First-principles data

mBEEF predicts that SrMgAl4 in P6/mmm (+2% uniaxial strain along [11-20]) has a density of states within about 0.2 eV of the Fermi level of 0.414 states/eV per atom.
PBEsol gives ZrTiCu2Si4 in P4mm a density of states within about 0.2 eV of the Fermi level of 0.451 states/eV per atom, a shear modulus (Hill average) of 95.78 GPa, a Young's modulus (Hill average) of 235.2 GPa, an elastic constant C11 of 249.0 GPa, an elastic constant C12 of 109.7 GPa and an elastic constant C13 of 95.25 GPa.
PBEsol gives the Sr-Zn-In compound Sr4ZnIn in P4/mmm (+2.4% uniaxial strain along [001]) a density of states within about 0.2 eV of the Fermi level of 0.789 states/eV per atom, an energy relative to the unstrained cell of 1.587 meV/atom and a uniaxial stress, positive in tension of 0.502 GPa.
v2-sregTM predicts that MnGaAl in P42/mmc has a density of states within about 0.2 eV of the Fermi level of 0.415 states/eV per atom, a spin polarisation near the Fermi level of -13.96 % and a largest spin moment on one atom of 1.711 μB.
WC gives the Sr-Ca-Zn compound SrCa2Zn3 in P4/mmm a density of states within about 0.2 eV of the Fermi level of 0.690 states/eV per atom.
r²SCAN gives the Sr-Ca-Rh-Sn compound SrCaRh4Sn4 in Cmmm (+1.5% uniaxial strain along [001]) a density of states within about 0.2 eV of the Fermi level of 0.398 states/eV per atom, an energy relative to the unstrained cell of 2.010 meV/atom and a uniaxial stress, positive in tension of 1.744 GPa.
vdW-DF3-opt2 predicts that TaRuRhAl in I-4m2 has a density of states within about 0.2 eV of the Fermi level of 0.332 states/eV per atom and a mean Fermi velocity of 5.576 10⁵ m/s.
PBEsol+SOC gives the Zr-Cu-Al compound ZrCuAl in P6_3/mmc a density of states within about 0.2 eV of the Fermi level of 0.842 states/eV per atom.
r²SCAN+D3(BJ) gives the Cd-Ag compound Cd2Ag3 in Immm (-4.5% uniaxial strain along [001], other dimensions held) a density of states within about 0.2 eV of the Fermi level of 0.265 states/eV per atom.
HISS gives indium antimonide (InSb) in I4/m (on the lattice of InBi) (remark: doubtful) a density of states within about 0.2 eV of the Fermi level of 0.454 states/eV per atom.
r²SCAN gives Ta3W in Fm-3m (on the lattice of V3W) a density of states within about 0.2 eV of the Fermi level of 0.738 states/eV per atom, a mean Fermi velocity of 8.313 10⁵ m/s, a Drude plasma energy (mean over directions) of 10.75 eV and a resistivity times mean free path, ρλ (mean over directions) of 4.225 10⁻¹⁶ Ω m².
PBEsol predicts that Mg4Pt2GaGe in P-6m2 has a density of states within about 0.2 eV of the Fermi level of 0.166 states/eV per atom, a shear modulus (Hill average) of 58.42 GPa, a Young's modulus (Hill average) of 145.9 GPa, an elastic constant C11 of 205.3 GPa, an elastic constant C12 of 95.19 GPa and an elastic constant C13 of 31.24 GPa.
r²SCAN predicts that the Ti-Ta-In compound Ti3TaIn2 in P4/mmm has a density of states within about 0.2 eV of the Fermi level of 0.627 states/eV per atom, a Drude plasma energy (mean over directions) of 3.029 eV, a Drude plasma energy (in the basal plane) of 3.636 eV, a Drude plasma energy (along c) of 1.043 eV, a resistivity times mean free path, ρλ (mean over directions) of 22.14 10⁻¹⁶ Ω m² and a resistivity times mean free path, ρλ (in the basal plane) of 15.45 10⁻¹⁶ Ω m².
r²SCAN predicts that the Sc-Ru-Al compound Sc2Ru2Al in Immm (+0.8% biaxial strain in the (001) plane) has a density of states within about 0.2 eV of the Fermi level of 0.608 states/eV per atom, an energy relative to the unstrained cell of 1.822 meV/atom and a mean in-plane stress, positive in tension of 2.118 GPa.
LDA predicts that the Ca-Mg-La compound CaMg2La in Fm-3m has a density of states within about 0.2 eV of the Fermi level of 0.973 states/eV per atom and a mean Fermi velocity of 3.338 10⁵ m/s.
PBEsol predicts that the Hf-Ir-In compound HfIr2In in Fm-3m has a density of states within about 0.2 eV of the Fermi level of 0.929 states/eV per atom and a mean Fermi velocity of 3.227 10⁵ m/s.
HSE06 predicts that diyttrium carbide (Y2C) in P6_3/mmc has a density of states within about 0.2 eV of the Fermi level of 0.565 states/eV per atom.
HSE06 predicts that yttrium manganese germanide (YMn2Ge2) in I4/mmm has a density of states within about 0.2 eV of the Fermi level of 0.226 states/eV per atom, a spin polarisation near the Fermi level of -26.20 % and a largest spin moment on one atom of 4.165 μB. In experiments on it, the ordered moment is 2.23 μB (for Mn, 2 K, neutron powder diffraction).
LDA predicts that the Ti-Ir compound TiIr in P4/mmm has a density of states within about 0.2 eV of the Fermi level of 0.979 states/eV per atom and a mean Fermi velocity of 4.437 10⁵ m/s.
r²SCAN+D3(BJ)+SOC predicts that the W-Au-Pd compound W2AuPd3 in Pmm2 (+0.8% uniaxial strain along [001]) has a density of states within about 0.2 eV of the Fermi level of 0.504 states/eV per atom, an energy relative to the unstrained cell of 0.993 meV/atom and a uniaxial stress, positive in tension of 2.593 GPa.
r²SCAN predicts that orthorhombic tungsten phosphide (-2% uniaxial strain along [100]) has a density of states within about 0.2 eV of the Fermi level of 0.373 states/eV per atom, an energy relative to the unstrained cell of 4.834 meV/atom and a uniaxial stress, positive in tension of -5.452 GPa.
WC gives Nb2Ni in I4/mcm (+0.8% biaxial strain in the (100) plane) a density of states within about 0.2 eV of the Fermi level of 1.212 states/eV per atom.
r²SCAN predicts that Ta4Ti2C3 in P31m has a density of states within about 0.2 eV of the Fermi level of 0.726 states/eV per atom.
r²SCAN gives lanthanum nitride (LaN2) in C2/c a density of states within about 0.2 eV of the Fermi level of 0.497 states/eV per atom, a Drude plasma energy (mean over directions) of 4.923 eV and a resistivity times mean free path, ρλ (mean over directions) of 11.16 10⁻¹⁶ Ω m².